Computed values

compound & symmetry & case & theory & mean atomic volume [Å^3/atom] & measured \\
\hline
La$_{7}$Ti$_{8}$O$_{24}$ & R32 & - & DFT (r2SCAN) & 12.4 & - \\
sodium metaphosphate (NaPO$_{3}$) & P2$_{1}$/c & - & DFT (r2SCAN) & 13.4 & NaPO3 (Pnma): volume = 13.46 Å³/atom (diffraction) \\
PdGe4 & Ccce & no spin & DFT (r2SCAN) & 17.9 & - \\
RbTaVO$_{5}$F & Cc & - & DFT (r2SCAN) & 15.4 & - \\
LaSmTa2O8 & C2 & - & DFT (r2SCAN) & 13.3 & - \\
Sc2NbC2Se & P-3m1 & - & DFT (r2SCAN) & 14.2 & - \\
BiP & Pnma & - & HSE06+D3 & 23.4 & - \\
KNa5AlAs3 & C2/m & - & DFT (r2SCAN) & 24.9 & - \\
RePt$_{2}$ & P$\bar{3}$m1 & - & DFT (LDA) & 14.5 & - \\
YCuTe$_{2}$ & P3m1 & - & DFT (r2SCAN) & 28.2 & - \\
NbTc2Ge & Fm-3m & - & DFT (r2SCAN) & 15.0 & - \\
Zn$_{2}$Sn$_{3}$Te$_{5}$ & R3m & - & r2SCAN+rVV10 & 31.1 & - \\
Sr$_{3}$NdO$_{4}$ & P2/c & - & r2SCAN+rVV10 & 16.6 & - \\
K$_{4}$ZnSeS$_{2}$ & P2$_{1}$ & - & hybrid DFT (HSE06) & 30.1 & - \\
Bi2Hf5Ir & I4/mcm, tetragonal & - & r2SCAN+rVV10 & 21.5 & - \\
Pd$_{2}$Te$_{3}$ & R$\bar{3}$c & - & DFT (PBEsol) & 23.6 & - \\